How well do first-principles methods describe C10H16O4S2 (P-1)?

### Volume
| source | value | notes |
|---|---|---|
| r²SCAN+rVV10 | 8.87 Å³/atom | calculated |
| measured | 9.46 Å³/atom | 193 K, diffraction |